Calculated properties

PBE+D3(BJ) run on HfTe2 (hafnium telluride) (P-3m1) finished: average volume per atom = 28.5 Å³/atom
SevenNet-l3i5 (machine-learned potential) run on α-hexacelsian (Al2BaSi2O8) finished: average volume per atom = 15.1 Å³/atom [experiment: Al2BaSi2O8 (P21/c): volume 14.35 Å³/atom (diffraction)]
MACE-MPA-0 (machine-learned potential) run on half-Heusler MnIrSb, ε_[001] = +2.4%, uniaxial finished: average volume per atom = 19.1 Å³/atom
rev-vdW-DF2 run on Mn2P2S3Se3 (Cm), -1.5% isotropic strain within the (001) plane finished: average volume per atom = 21.1 Å³/atom